{"compound": "K2PbNi2(CN)4", "space_group": "Fmm2, no. 42", "system": "gap: HSE06, wavelength: 589, thickness: 500", "method": "r2SCAN with independent particles and HSE06's gap, at long wavelengths", "index of refraction n(λ → ∞) at the independent-particle level": 3.88, "long-wavelength birefringence in the independent-particle approximation": 2.929}
{"compound": "KAs4O6(N3)", "space_group": "P6/mmm, no. 191", "system": "gap: HSE06, wavelength: 589, thickness: 500", "method": "r2SCAN+rVV10 with independent particles and HSE06's gap, at long wavelengths", "index of refraction n(λ → ∞) at the independent-particle level": 1.90, "long-wavelength birefringence in the independent-particle approximation": 0.126}
{"compound": "SrTiF5", "space_group": "C2/c", "system": "gap: HSE06, wavelength: 589, thickness: 500", "method": "r2SCAN with independent particles and HSE06's gap, at long wavelengths", "index of refraction n(λ → ∞) at the independent-particle level": 1.43, "long-wavelength birefringence in the independent-particle approximation": 0.037}
{"compound": "TaI3Br", "space_group": "Cm", "system": "gap: HSE06, wavelength: 589, thickness: 500", "method": "r2SCAN+rVV10 with independent particles and HSE06's gap, at long wavelengths", "index of refraction n(λ → ∞) at the independent-particle level": 2.60, "long-wavelength birefringence in the independent-particle approximation": 0.272}
{"compound": "vacancy-ordered double perovskite Cs2PtBr6", "space_group": "Fm-3m, no. 225", "system": "gap: HSE06, wavelength: 589, thickness: 500", "method": "r2SCAN+rVV10 with independent particles and HSE06's gap, at long wavelengths", "index of refraction n(λ → ∞) at the independent-particle level": 2.08, "long-wavelength birefringence in the independent-particle approximation": 0.000, "observed": "refractive index 1.972 (powder, at 589 nm, grain immersion in white light)"}
{"compound": "CoSbS", "space_group": "P213", "system": "gap: own, wavelength: 589, thickness: 500", "method": "r2SCAN with independent particles and r2SCAN's gap, at long wavelengths", "index of refraction n(λ → ∞) at the independent-particle level": 4.54, "long-wavelength birefringence in the independent-particle approximation": 0.000}
{"compound": "Hf2Br6Cl", "space_group": "C2", "system": "gap: HSE06, wavelength: 589, thickness: 500", "method": "r2SCAN+rVV10 with independent particles and HSE06's gap, at long wavelengths", "index of refraction n(λ → ∞) at the independent-particle level": 2.23, "long-wavelength birefringence in the independent-particle approximation": 0.631}
{"compound": "BaHfSe3", "space_group": "Pnma, no. 62", "system": "gap: G0W0, wavelength: 589, thickness: 500", "method": "r2SCAN+rVV10 with independent particles and G0W0's gap, at long wavelengths", "index of refraction n(λ → ∞) at the independent-particle level": 2.68, "long-wavelength birefringence in the independent-particle approximation": 0.166}
{"compound": "ordered Na2.5Li0.5Sb", "space_group": "P-6m2, no. 187", "system": "gap: HSE06, wavelength: 808, thickness: 500", "method": "r2SCAN with independent particles and HSE06's gap, at long wavelengths", "index of refraction n(λ → ∞) at the independent-particle level": 2.71, "long-wavelength birefringence in the independent-particle approximation": 0.019}
{"compound": "Cs2Hg3Te4", "space_group": "Pbcn, no. 60", "system": "gap: HSE06, wavelength: 589, thickness: 500", "method": "r2SCAN with independent particles and HSE06's gap, at long wavelengths", "index of refraction n(λ → ∞) at the independent-particle level": 2.73, "long-wavelength birefringence in the independent-particle approximation": 0.213}
{"compound": "CsTlHfO3", "space_group": "Cmcm", "system": "gap: HSE06, wavelength: 589, thickness: 500", "method": "r2SCAN with independent particles and HSE06's gap, at long wavelengths", "index of refraction n(λ → ∞) at the independent-particle level": 1.93, "long-wavelength birefringence in the independent-particle approximation": 0.016}
{"compound": "SrCu2O2", "space_group": "I41/amd, no. 141", "system": "gap: HSE06, wavelength: 589, thickness: 500", "method": "r2SCAN with independent particles and HSE06's gap, at long wavelengths", "index of refraction n(λ → ∞) at the independent-particle level": 2.23, "long-wavelength birefringence in the independent-particle approximation": 0.051}
{"compound": "Ca3As4", "space_group": "Fdd2, no. 43", "system": "gap: G0W0, wavelength: 589, thickness: 500", "method": "r2SCAN with independent particles and G0W0's gap, at long wavelengths", "index of refraction n(λ → ∞) at the independent-particle level": 3.30, "long-wavelength birefringence in the independent-particle approximation": 0.544}
{"compound": "MgIn2Se4", "space_group": "Fd-3m", "system": "gap: G0W0, wavelength: 480, thickness: 500", "method": "r2SCAN+rVV10 with independent particles and G0W0's gap, at long wavelengths", "index of refraction n(λ → ∞) at the independent-particle level": 2.58, "long-wavelength birefringence in the independent-particle approximation": 0.000}
{"compound": "CsZn4P3", "space_group": "P4/mmm, no. 123", "system": "gap: HSE06, wavelength: 589, thickness: 500", "method": "r2SCAN with independent particles and HSE06's gap, at long wavelengths", "index of refraction n(λ → ∞) at the independent-particle level": 2.95, "long-wavelength birefringence in the independent-particle approximation": 0.132}
{"compound": "KP4N7", "space_group": "Pnma", "system": "gap: HSE06, wavelength: 589, thickness: 500", "method": "r2SCAN with independent particles and HSE06's gap, at long wavelengths", "index of refraction n(λ → ∞) at the independent-particle level": 1.93, "long-wavelength birefringence in the independent-particle approximation": 0.038}